[GGA-PBEsol] SrPbZr2O6 [I-42m]: theoretical Eg^dir = 3.385 eV
[HSE06@PBE] GeSi2O6 [C222, #21]: theoretical band gap = 6.60 eV
[PBE+D3(BJ)] Nb2S2SeTe [P3m1]: heat of formation = -0.91 eV atom⁻¹
[SevenNet-l3i5 (machine-learned potential)] niobium germanide NbGe2 [I4/mmm, #139]: bulk modulus = 133 GPa
[rigid-ion Morse (force field)] fluorite-type SnO2 (remark: without LO-TO splitting): highest-frequency Γ mode without LO–TO splitting = 660 cm⁻¹; vs observed: SnO2 (rutile, P42/mnm): highest zone-centre phonon 776 cm⁻¹ (B2g Raman)
[HSE06@PBE] MoSTe, 2D form, uniaxial strain of -2% parallel to the shortest primitive vector: theoretical Eg^dir = 1.950 eV
[PBE+D3(BJ)] BaSr2MgGe2O8 [P-3m1, #164], -1.5% biaxial strain parallel to (0001): average electron effective mass = 0.38 m_e
[GGA-PBE] ordered SrZr0.5Ti0.5O3 [P4/mmm, #123]: heat of formation = -3.20 eV atom⁻¹
[GGA-PBEsol] chromium telluride CrTe [Fm-3m, #225]: electronic density of states near the Fermi level (within about 0.2 eV) = 0.453 states/eV per atom, ⟨vF⟩ = 6.861 10⁵ m/s, spin polarization ratio near the Fermi energy = 75.03 %, maximum local spin moment = 3.656 μ_B; vs observed: CrTe (NiAs type, P63/mmc): ordered moment 2.45 μB (for Cr)
[GGA-PBE] ordered PbZr0.5Ti0.5O3 [P4mm, #99]: ε(0) = 78.4; vs observed: PbZr0.5Ti0.5O3 (tetragonal perovskite, mainly c-axis oriented, slight rhombohedral content, P4mm): static permittivity 250 (film, along c, 300 K, LCR meter)
[LDA] lithium tin molybdenum oxide Li2SnMoO6 [R-3, #148], -3% biaxial strain parallel to (0001): strain component in the direction normal to (0001) = 2.639 %
[r2SCAN+SOC] niobium tungsten titanium oxide NbWTi2O8 [Cm, #8]: electronic density of states near the Fermi level (within about 0.4 eV) = 0.147 states/eV per atom
[WC] TiTaC2 [P4/mmm]: mean atomic volume = 10.5 Å3/atom
[PET-MAD-S 1.6 (machine-learned potential)] lanthanum copper silicide LaCu2Si2 [I4/mmm, #139]: mean atomic volume = 16.9 Å3/atom
[PBEsol+D3(BJ)] zincblende AlP [F-43m, #216], +0.8% biaxial strain parallel to (001): frequency of the lowest Γ-point optical mode (negative values denote imaginary frequencies) = 440.7 cm⁻¹
[GGA-PBEsol] beta-pyrochlore RbOs2O6: cell parameter a = 10.15 Å, crystal density = 7.146 g/cm3, average distance from each atom to its closest neighbor = 2.049 Å, distance from osmium to the closest atom in its first coordination shell = 1.912 Å, longest center-to-vertex distance in the Os coordination polyhedron = 1.912 Å; vs observed: a = 10.114 Å (β-pyrochlore)
[PET-OMAD-S+D3(BJ) (machine-learned potential)] CaBe2As2 [P-3m1]: frequency of the lowest Γ-point optical mode (negative values denote imaginary frequencies) = 97.36 cm⁻¹
[r2SCANh] GeSi2 [P3m1, #156], -3% uniaxial deformation along [0001]: theoretical band gap = 0.89 eV
[GGA-PBE] In2AlAsSb2 [Imm2], -4.5% biaxial strain in the (001) plane: mean atomic volume = 30.4 Å3/atom
[GGA-PBEsol] Ba2InSbO6 [P4/mmm, #123]: bulk modulus = 136 GPa
[rVV10] Sn4C3Ge [R3m]: heat of formation = 0.75 eV atom⁻¹
[SevenNet-l3i5 (machine-learned potential)] magnesium manganese zinc oxide Mg2MnZnO4 [P4mm, #99] (remark: not the ground state): Voigt–Reuss–Hill shear modulus = 65.36 GPa, Hill Young's modulus EH = 168.6 GPa, elastic tensor component C11 = 236.7 GPa, elastic tensor component C12 = 72.07 GPa, elastic tensor component C13 = 98.17 GPa, elastic tensor component C33 = 194.1 GPa
[PBE+D3(BJ)] ordered MoS0.5SeTe0.5 [P3m1, #156]: cell parameter a = 3.298 Å, cell length c = 12.78 Å, crystal density = 7.026 g/cm3, average distance from each atom to its closest neighbor = 2.521 Å
[TPSS] Hf3SiNb2N6 [P-3m1, #164], +1.5% uniaxial deformation along [11-20]: electronic density of states near the Fermi level (within about 0.4 eV) = 0.339 states/eV per atom